DFT results

In the lab, PrScO3 (Pnma) shows a band gap of 4.74 eV.
Q: What does DD-r2SCANH give for orthorhombic praseodymium scandate (with r2SCAN cell and atomic positions) (remark: 4f levels left out)?
A: The theoretical band gap is 6.94 eV.

Task: estimate the PBE0 result for wolframite indium niobate.
Answer: theoretical band gap 5.63 eV

Q: What does r2SCAN+D4 give for cubic silver(I) phosphate?
A: The theoretical band gap is 0.60 eV.

Task: estimate the r2SCAN0 result for YAH (yttrium orthoaluminate) (with r2SCAN cell and atomic positions).
Answer: theoretical band gap 6.51 eV

As measured, Y2C (R-3m) has a band gap of 0 eV (metallic, no gap).
Task: estimate the r2SCANh result for diyttrium carbide electride (R3̄m).
Answer: theoretical band gap 0.00 eV

In experiments on ZnSc2S4 (Fd-3m), the optical gap is 2.1 eV (spinel, optical absorption).
Task: estimate the DD-r2SCANH with spin-orbit coupling result for ZnSc₂S₄ thiospinel (with r2SCAN cell and atomic positions).
Answer: theoretical band gap 1.82 eV

Task: estimate the BLYP result for Pb₇O₄(BO₃)Br₃ (C2/c) (remark: it relaxed far from the starting structure).
Answer: theoretical band gap 2.33 eV

Measurements on Sb2O3 (Fd-3m) find an optical gap of 4.0 eV (roughly, for indirect transitions, at an unstated temperature, by optical measurements).
Q: What does r2SCAN0 give for Sb₂O₃ (diantimony trioxide) (Fd3̄m)?
A: The theoretical band gap is 5.33 eV.

When FeOCl (Pmmn) is measured, the band gap is 1.9 eV.
Task: estimate the DFT (PBEsol) result for FeOCl (ferric oxychloride) (Pmmn).
Answer: theoretical band gap 0.14 eV

Task: estimate the HISS result for antifluorite magnesium plumbide (with r2SCAN cell and atomic positions).
Answer: theoretical band gap 0.40 eV

As measured, CaTa4O11 (P6322) has a band gap of 4.5 eV (optical transmission).
Q: What does r2SCAN0 give for CaTa4O11 (P6322) (on the r2SCAN structure)?
A: The theoretical band gap is 6.21 eV.

In experiments on BaV2O5(SeO3) (Pnma), the band gap is 2.13 eV (powder, UV-vis diffuse reflectance).
Task: estimate the B3LYP result for BaV2O5(SeO3) (Pnma) (on the r2SCAN structure).
Answer: theoretical band gap 3.55 eV

In the lab, Tl6SI4 (P4/mnc) shows a band gap of 2.1 eV.
Q: What does r2SCANh give for Tl₆SI₄ (P4/mnc)?
A: The theoretical band gap is 2.42 eV.

Measurements on BaHgSe2 (Pmc21) find a band gap of 1.56 eV (optical diffuse reflectance spectroscopy).
Q: What does r2SCANh give for BaHgSe₂ (Pmc2₁)?
A: The theoretical band gap is 1.67 eV.

Experiment gives PbVO2(SeO3)F (orthorhombic) a band gap of 2.69 eV.
Q: What does r2SCANh give for PbVO₂(SeO₃)F (Pbca)?
A: The theoretical band gap is 3.86 eV.

When SnP2S6 (R3) is measured, the band gap is 2.3 eV (layered rhombohedral R3, single crystal, UV-Vis-NIR transmission).
Task: estimate the vdW-DF2 result for SnP₂S₆ (R3).
Answer: theoretical band gap 0.68 eV

As measured, Ba5In4Te4S7 (Imm2) has a band gap of 2.13 eV (optical absorption edge).
Task: estimate the r2SCAN0 result for Ba₅In₄Te₄S₇ (Imm2).
Answer: theoretical band gap 3.00 eV

In experiments on CaO (Fm-3m), the band gap is 7.0 eV.
Q: What does an optimally tuned hybrid give for rock-salt calcia (with r2SCAN cell and atomic positions)?
A: The theoretical band gap is 6.37 eV.

In the lab, TbScO3 (Pnma) shows an optical gap of 5.61 eV (extrapolated as a direct edge, at an unstated temperature, by spectroscopic ellipsometry, on a film).
Task: estimate the PBE0 result for TbScO3 (Pnma) (on the r2SCAN structure) (remark: 4f levels left out).
Answer: theoretical band gap 7.10 eV

In experiments on Tl3AsS4 (Pnma), the band gap is 1.8 eV.
Task: estimate the TASK result for Tl₃AsS₄ (Pnma) (lattice parameters and atomic positions from r2SCAN+rVV10).
Answer: theoretical band gap 2.32 eV

When CsCl (Pm-3m) is measured, the band gap is 8.3 eV.
Q: What does mBJ give for alpha-cesium chloride (Pm3̄m) (lattice parameters and atomic positions from r2SCAN+rVV10)?
A: The theoretical band gap is 6.73 eV.

Q: What does DD-RSH-CAM give for IrSb₃ (iridium triantimonide) (Im3̄) (with r2SCAN cell and atomic positions) (remark: without spin–orbit coupling, which may invert its bands)?
A: The theoretical band gap is 0.50 eV.

Task: estimate the HSE06+D3 result for Ba₂YbTaO₆ (Fm3̄m).
Answer: theoretical band gap 5.09 eV

When K2FeGe3Se8 (P21) is measured, the band gap is 1.95 eV (monoclinic).
Q: What does B3LYP give for K₂FeGe₃Se₈ (P2₁) (remark: it relaxed far from the starting structure)?
A: The theoretical band gap is 2.51 eV.